Simulation summary

With DFT (PBE), we obtain for NaCl-type LaAs a bulk modulus of 66 GPa. In experiments on LaAs (Fm-3m), the bulk modulus is 92 GPa. With DFT (PBEsol), we obtain for a 2D sheet of ordered Mg<sub>0.5</sub>Cd<sub>0.5</sub>Br<sub>2</sub> a lattice constant a of 3.890 Å, a lattice constant b of 6.758 Å, a mean distance to the nearest neighbour of 2.694 Å and a height between the outermost atoms of 3.099 Å. Calculations on monoclinic Hf<sub>2</sub>N<sub>2</sub>O in C2/c with DFT (PBEsol) yield a volume of 12.2 Å³ per atom. With DFT (PBE), we obtain for hexagonal LuNi<sub>5</sub> in P6/mmm (uniaxial [1-100] strain of +2%) a mean transverse strain of -0.541 %. Calculations on orthorhombic PbCaTi<sub>2</sub>O<sub>6</sub> in Cmcm with DFT (PBE) (remark: doubtful) yield a mean electron effective mass of 0.76 electron masses. With DFT (r2SCAN), we obtain for orthorhombic Co<sub>3</sub>NiSi<sub>8</sub> in Pmmm a density of states within about 0.4 eV of the Fermi level of 0.245 states/eV per atom. With DFT (PBEsol), we obtain for Nb3Au in Pm-3n (-2% uniaxial strain along [111]) a volume of 17.2 Å³ per atom. As measured, unstrained Nb3Au (Pm-3n) has a volume of 17.73 Å³/atom (diffraction). With DFT (PBEsol), we obtain for tetragonal CaMgCl<sub>4</sub> in P4/mmm a lowest optical phonon at the zone centre (negative if imaginary) of -97.17 cm⁻¹, a mean electronic relative permittivity of 3.334, a long-wavelength refractive index (mean over directions) of 1.826 and a birefringence (extraordinary less ordinary index) of 0.006. Calculations on triclinic Cs<sub>2</sub>BiSbO<sub>4</sub> in P1 with DFT (PBEsol) (remark: doubtful) yield a hole mass (harmonic mean over directions) of 2.564 m_e. With WC, we obtain for monoclinic YLuF<sub>6</sub> in P2/m a calculated band gap of 7.04 eV. With DFT (PBE), we obtain for hexagonal NbAs in P6<sub>3</sub>/mmc (remark: without LO-TO splitting) a highest zone-center phonon frequency of 248 cm⁻¹. Experiment gives NbAs (body-centred tetragonal, non-centrosymmetric (C4v), I41md) a highest zone-centre phonon of 275 cm⁻¹ (single crystal, 300 K, Raman spectroscopy). Calculations on Fe$_2$BiAlO$_6$ in R3 with PET-OMat-S (machine-learned potential) yield a volume of 11.4 Å³ per atom. With rigid-ion Morse (force field), we obtain for hexagonal GeO<sub>2</sub> a lowest optical phonon at the zone centre (negative if imaginary) of 102.8 cm⁻¹. With DFT (PBEsol), we obtain for rhombohedral Ag<sub>3</sub>AsS<sub>3</sub> in R3c a volume of 20.5 Å³ per atom. In the lab, it shows a volume of 21.03 Å³/atom (300 K, diffraction). Calculations on CoTiNi2Ge4 in Pm (+3% biaxial strain in the (100) plane, other dimensions held) with DFT (PBE) yield a density of states within about 0.2 eV of the Fermi level of 0.551 states/eV per atom, an energy relative to the unstrained cell of 16.84 meV/atom and a mean in-plane stress, positive in tension of 5.649 GPa. With DFT (PBEsol), we obtain for orthorhombic SrHg in Cmcm a volume of 32.0 Å³ per atom. In experiments on SrHg (Pm-3m), the volume is 30.16 Å³/atom (diffraction). Calculations on rhombohedral Ge<sub>2</sub>SnTiO<sub>6</sub> in R3m with MS2 yield a calculated smallest direct gap of 2.113 eV. With SevenNet-0 (machine-learned potential), we obtain for rhombohedral AgBiO<sub>2</sub> in R-3m (remark: without LO-TO splitting) a highest zone-center phonon frequency of 392 cm⁻¹. Calculations on GaScO3 in R3m (on the lattice of GaAlO3) with DFT (PBEsol) (remark: without LO-TO splitting) yield a highest zone-center phonon frequency of 864 cm⁻¹. Calculations on tetragonal W<sub>2</sub>GeSiO<sub>8</sub> in I-4 with SevenNet-l3i5 (machine-learned potential) yield a volume of 10.3 Å³ per atom. With SevenNet-l3i5 (machine-learned potential), we obtain for tetragonal Co<sub>4</sub>AgCu<sub>3</sub> in I4/mmm a formation energy of 0.24 eV per atom. With SevenNet-l3i5 (machine-learned potential), we obtain for CuZnO2 in P-4m2 a lowest optical phonon at the zone centre (negative if imaginary) of 41.03 cm⁻¹. Calculations on tetragonal NbWO<sub>5</sub> in I4mm with DFT (PBEsol) yield a formation energy of -2.28 eV per atom. Calculations on monoclinic Co<sub>2</sub>TiAl<sub>4</sub> in Cm (uniaxial [001] strain of -1.5%) with DFT (r2SCAN) yield a volume of 13.2 Å³ per atom.